DFT-PBEsol gives Nb on the Pt site in L12 Pt$_{3}$Ag [Pm$\bar{3}$m, no. 221] (1/24 substitution) an electronic density of states near the Fermi level (within about 0.4 eV) of 0.763 states/eV per atom.
DFT-HSE06 predicts that tetragonal Fr$_{2}$HgF$_{2}$Cl$_{2}$ [I4/mmm, no. 139] has a calculated minimum direct band gap of 4.744 eV and a hole eff. mass (directional harmonic avg.) of 1.868 m_0.
DFT-PBEsol predicts that hexagonal Re$_{3}$CdGe$_{2}$ [P6/mmm, no. 191] has a mean atomic volume of 17.7 Å³/atom.
r²SCAN+rVV10 gives cubic Ni$_{3}$Pb [Pm$\bar{3}$m, no. 221] (remark: doubtful: the average over energy may be far from the value at the Fermi level itself, and can even change the other way) an electronic density of states near the Fermi level (within about 0.4 eV) of 0.825 states/eV per atom.
DFT-r2SCAN gives Zr on the Y site in rock-salt YN [Fm$\bar{3}$m, no. 225] (1/27 substitution) a substitution energy of -0.36 eV.
DFT-r2SCAN gives orthorhombic Pd$_{4}$Cu$_{5}$ [Immm, no. 71] a lattice parameter a of 2.733 Å, a b of 8.101 Å, a c-axis length of 10.65 Å, a mass density of 10.47 g/cm3, an average distance from each atom to its closest neighbor of 2.540 Å and a minimum nearest-neighbour distance of 2.441 Å.
DFT-r2SCAN gives the (10$\bar{1}$0) surface plane of hexagonal HfMoSi [P$\bar{6}$2m, no. 189] (18.2-Å-thick slab) a surface energy per unit area of 2.48 J m⁻².
HISS predicts that the (110) surface plane of cubic TaCoNiAl [F$\bar{4}$3m, no. 216] (6.3-Å-thick slab) has an electronic density of states near the Fermi level (within about 0.2 eV) of 0.274 states/eV per atom.
DFT-HSE06 predicts that Fe substituting for V in α-Cu3V2O8 [P-1] (1 in 4) (remark: doubtful: the cells may be in different spin or electronic states, so their differences needn't come from the stated change) has a calculated largest eigenvalue gap in the neighborhood of the Fermi level of 1.630 eV, a calculated HOMO-LUMO gap of 1.630 eV, a net spin magnetic moment per cell of 1 μB and a maximum local spin moment of 2.515 μB. As measured, undoped Cu3V2O8 (P-1) has a band gap of 2.18 eV (powder, diffuse reflectance).
DFT-r2SCAN gives a neutral Cu monovacancy (site 1 of 3) in tetragonal Sr$_{2}$Cu$_{4}$InGe$_{3}$ [P$\bar{4}$m2, no. 115] (30-atom supercell, referenced to the pure elements) (remark: doubtful) an E$_{f}$ of 0.93 eV.
DFT-PBEsol gives In on the Si site in trigonal Mg$_{2}$SiO$_{4}$ [P$\bar{3}$m1, no. 164] (In doping level: 12.5%) a calculated largest eigenvalue gap in the neighborhood of the Fermi level of 4.153 eV and a calculated HOMO-LUMO gap of 0.000 eV. Measurements on undoped Mg2SiO4 (forsterite, Pnma) find a band gap of 8.8 eV.
DFT-r2SCAN predicts that the (010) surface of TlF3 [Pnma] (10.6 Å film) has an ionization potential (IP) of 10.07 eV.
DFT-PBEsol predicts that orthorhombic Cs$_{3}$RbC$_{4}$O$_{4}$ [Amm2, no. 38] (remark: doubtful) has a hole eff. mass (directional harmonic avg.) of 2.696 m_0.
DFT-r2SCAN predicts that a neutral Pt-on-Al antisite defect in tetragonal MgPt$_{2}$Al [P4/mmm, no. 123] (supercell of 32 atoms) has an average outward relaxation of the first-neighbor shell around the defect of 0.031 Å and a max. displacement of host atoms of 0.122 Å.
HISS predicts that the (101) surface of RhPt4Al5 [P4/m] (11.3 Å film) has a workfunction of 4.67 eV.
DFT-r2SCAN gives a neutral Mn monovacancy in monoclinic Mn$_{6}$N [C2/m, no. 12] (supercell of 28 atoms) (remark: doubtful) an electronic density of states near the Fermi level (within about 0.4 eV) of 0.684 states/eV per atom, a spin polarisation of the electronic states near the Fermi level of 2.85 %, a net spin magnetic moment per cell of 8.476 μB and a maximum local spin moment of 2.767 μB.